PtBiSn₆ [R3̄] by vdW-DF3-opt2 -> D(E) averaged from about 0.2 eV below to about 0.2 eV above EF 0.491 states/eV per atom
Ni₇Pb [P6̄m2] by PBEsol+SOC -> D(E) averaged from about 0.2 eV below to about 0.2 eV above EF 1.603 states/eV per atom, highest spin magnetic moment among all atomic sites 0.575 Bohr magnetons, largest magnitude of the atomic orbital moment μL 0.073 Bohr magnetons
Co₂Pt₂NiAl₅ [Amm2] by vdW-DF-cx -> D(E) averaged from about 0.2 eV below to about 0.2 eV above EF 0.504 states/eV per atom, spin polarisation of the electronic states near the Fermi level 3.22 %, highest spin magnetic moment among all atomic sites 0.326 Bohr magnetons
Hf₂Ni₃CuAl₂ [P3m1], under an applied pressure of 3 GPa by r2SCAN -> D(E) averaged from about 0.2 eV below to about 0.2 eV above EF 0.366 states/eV per atom
Ir₃AgCu₂ [P3m1] by PBEsol -> D(E) averaged from about 0.2 eV below to about 0.2 eV above EF 0.828 states/eV per atom
SnGeAs2 [I-42d] by OFR2 -> D(E) averaged from about 0.2 eV below to about 0.2 eV above EF 0.285 states/eV per atom
Ag₂Se (silver selenide) [P3̄m1] by HSE06 -> D(E) averaged from about 0.2 eV below to about 0.2 eV above EF 0.078 states/eV per atom
Sc₆Sn₂C [P3̄m1], constrained to the Sc₆Sn₂O lattice by r2SCAN+rVV10 (remark: doubtful: the average over energy may be far from the value at the Fermi level itself, and can even change the other way) -> D(E) averaged from about 0.2 eV below to about 0.2 eV above EF 1.150 states/eV per atom
D022 niobium trialuminide, (110)-plane biaxial strain: -1% by HISS -> D(E) averaged from about 0.2 eV below to about 0.2 eV above EF 0.111 states/eV per atom, E_strain 3.696 meV atom⁻¹, ⟨σ∥⟩ (tension positive) -3.889 GPa
Fe₂CoNiB₄ [Amm2], (010)-plane biaxial strain: +1% by MGGAC -> D(E) averaged from about 0.2 eV below to about 0.2 eV above EF 0.422 states/eV per atom, spin polarisation of the electronic states near the Fermi level -18.53 %, highest spin magnetic moment among all atomic sites 1.562 Bohr magnetons
Sb₂Ga₂SSe₅ [P3̄m1], under uniaxial strain of +0.5% in the [112̄0] direction by HSE06+D3(BJ) -> D(E) averaged from about 0.2 eV below to about 0.2 eV above EF 0.096 states/eV per atom
Zr₂MoSiC₄ [P3m1] by PBEsol+SOC -> D(E) averaged from about 0.2 eV below to about 0.2 eV above EF 0.397 states/eV per atom
CuZnGa2 [Cmcm] by LDA -> D(E) averaged from about 0.2 eV below to about 0.2 eV above EF 0.255 states/eV per atom
CaLa₂Se₃ [P3̄m1] by HSE06 -> D(E) averaged from about 0.2 eV below to about 0.2 eV above EF 0.296 states/eV per atom
Ba₃N [Cmme] by SCAN+rVV10 -> D(E) averaged from about 0.2 eV below to about 0.2 eV above EF 1.042 states/eV per atom
Ir7Zn [Fm-3m] by HSE06 (remark: doubtful) -> D(E) averaged from about 0.2 eV below to about 0.2 eV above EF 0.532 states/eV per atom
W₃S₂ [I4/mmm] by vdW-DF2 -> D(E) averaged from about 0.2 eV below to about 0.2 eV above EF 0.884 states/eV per atom
Fe₂Pd₃Pt₂Ni [Amm2], under uniaxial strain of -4.5% in the [010] direction by SOGGA -> D(E) averaged from about 0.2 eV below to about 0.2 eV above EF 1.010 states/eV per atom, spin polarisation of the electronic states near the Fermi level -34.19 %, highest spin magnetic moment among all atomic sites 2.879 Bohr magnetons, uniaxial stress (tension positive) -16.55 GPa
RhPd₃ [Pmmn] by PBEsol+SOC (remark: doubtful) -> D(E) averaged from about 0.2 eV below to about 0.2 eV above EF 2.287 states/eV per atom, highest spin magnetic moment among all atomic sites 0.003 Bohr magnetons
MoMnFeZn [F-43m] by MS2 (remark: doubtful) -> D(E) averaged from about 0.2 eV below to about 0.2 eV above EF 0.530 states/eV per atom, average vF 2.380 10⁵ m/s, spin polarisation of the electronic states near the Fermi level -9.83 %, highest spin magnetic moment among all atomic sites 3.107 Bohr magnetons
Nb₆CuAsP [P6̄], (0001)-plane biaxial strain: -1.2% by r2SCAN+SOC -> D(E) averaged from about 0.2 eV below to about 0.2 eV above EF 0.820 states/eV per atom, E_strain 3.537 meV atom⁻¹, ⟨σ∥⟩ (tension positive) -2.949 GPa
SrCaN₄ [C2], under an applied pressure of 6 GPa by r2SCAN+rVV10 -> D(E) averaged from about 0.2 eV below to about 0.2 eV above EF 0.399 states/eV per atom
Sr2CuWO6 [I4/m], -1.5% biaxial strain in the (100) plane by PBEsol -> D(E) averaged from about 0.2 eV below to about 0.2 eV above EF 0.332 states/eV per atom, E_strain 4.408 meV atom⁻¹, ⟨σ∥⟩ (tension positive) -3.604 GPa
AmO2 [P42/mnm] by r2SCAN-L (remark: doubtful) -> D(E) averaged from about 0.2 eV below to about 0.2 eV above EF 0.568 states/eV per atom, spin polarisation of the electronic states near the Fermi level 100 %
HfZr2N [Immm], -0.75% biaxial strain in the (001) plane by TM -> D(E) averaged from about 0.2 eV below to about 0.2 eV above EF 0.546 states/eV per atom, average vF 3.740 10⁵ m/s
NbAu5 [Cmmm], -1% biaxial strain in the (001) plane by LDA -> D(E) averaged from about 0.2 eV below to about 0.2 eV above EF 0.915 states/eV per atom
Rb₃ReH₆ [Fm3̄m] by PBEsol -> D(E) averaged from about 0.2 eV below to about 0.2 eV above EF 0.626 states/eV per atom, spin polarisation of the electronic states near the Fermi level -100 %, arithmetic mean of the Voigt and Reuss shear moduli 14.01 GPa, Young's modulus (Voigt–Reuss–Hill average) 35.23 GPa, elastic stiffness coefficient c11 51.27 GPa, elastic stiffness coefficient c12 10.62 GPa
NbTa₂Fe₃ [P4/mmm] by r2SCAN+SOC -> D(E) averaged from about 0.2 eV below to about 0.2 eV above EF 0.694 states/eV per atom, highest spin magnetic moment among all atomic sites 1.707 Bohr magnetons, largest magnitude of the atomic orbital moment μL 0.043 Bohr magnetons
ScO₂ (scandium dioxide) [P4₂/mnm] by vdW-DF2 -> D(E) averaged from about 0.2 eV below to about 0.2 eV above EF 1.396 states/eV per atom, ΔE relative to C2/m 280.4 meV atom⁻¹
Ca₂CuGe₂ [C2/m], under uniaxial strain of +0.5% in the [100] direction by r2SCAN -> D(E) averaged from about 0.2 eV below to about 0.2 eV above EF 0.302 states/eV per atom, E_strain 0.112 meV atom⁻¹, uniaxial stress (tension positive) 0.475 GPa
Fe₃Ge [Fm3̄m], ε_biax = +2% in the (110) plane, all other strains zero by r2SCAN -> D(E) averaged from about 0.2 eV below to about 0.2 eV above EF 0.731 states/eV per atom, average vF 3.850 10⁵ m/s, spin polarisation of the electronic states near the Fermi level -47.32 %, highest spin magnetic moment among all atomic sites 2.651 Bohr magnetons [experiment: unstrained Fe3Ge (Pm-3m): ordered moment = 2.2 μB (for Fe, magnetization and Mossbauer spectroscopy)]
L12 Fe₃Pt [Pm3̄m] by r2SCAN -> D(E) averaged from about 0.2 eV below to about 0.2 eV above EF 0.974 states/eV per atom, average vF 3.073 10⁵ m/s, spin polarisation of the electronic states near the Fermi level -68.46 %, highest spin magnetic moment among all atomic sites 2.996 Bohr magnetons [experiment: ordered moment = 2.7 μB (ordered fcc, for Fe)]